In$_{6}$TeSe$_{3}$S$_{2}$, 2D form | PBEsol (remark: doubtful) | electron affinity 4.48 eV
hexagonal Ru$_{3}$Ga in P6$_{3}$/mmc | PBEsol | lattice constant a 5.390 Å | lattice constant c 4.307 Å | density 11.43 g/cm³ | mean distance to the nearest neighbour 2.641 Å | shortest distance between two atoms 2.641 Å
rhombohedral CoNiGe$_{2}$Si$_{2}$ in R3m, (11$\bar{2}$0) surface plane, 5.8-Å-thick slab | PBEsol | surface energy 1.46 J/m2
MgZnO2 in P3m1, neutral Zn vacancy, 36-atom cell, from the pure elements | PBEsol | formation energy 5.77 eV
monoclinic SiGeN$_{2}$O in P2$_{1}$ | SevenNet-0+D3(BJ) (machine-learned potential) | volume 12.8 Å³/atom
monoclinic In$_{3}$AlGa$_{2}$N$_{6}$ in C2/m | PBE | bulk modulus 185 GPa
3R-molybdenum(IV) sulfide, 2D form, 4-layer-thick film | PBEsol | hole mass (harmonic mean over directions) 0.682 m_e
NiCr2O4 in I41/amd | PBEsol | lattice constant a 5.812 Å | lattice constant c 8.211 Å; vs measured: a = 5.84, c = 8.423 Å (body-centred tetragonal spinel, 300 K, powder XRD)
rhombohedral SnBiSbTe$_{4}$ in R3m | LDA | volume 31.8 Å³/atom
hexagonal TaMoS$_{2}$Se$_{2}$ in P$\bar{6}$m2, Te substituting for Se, substitution level 1/8 | PET-OMat-S (machine-learned potential) (remark: doubtful: it includes the strain energy of another functional's geometry) | substitution energy 0.62 eV
trigonal In$_{2}$Ga$_{2}$SSe$_{3}$ in P3m1, Br substituting for S, substitution level 1/4 | LDA (remark: doubtful: the moment doesn't fit the electron count, so bands are partly filled on this k-mesh) | net spin moment of the cell 0.556 μB | largest spin moment on one atom 0.082 μB
GeZrO4 in P21/m, (010) surface, 3.7 Å film | rigid-ion Morse (force field) | surface energy 1.38 J/m2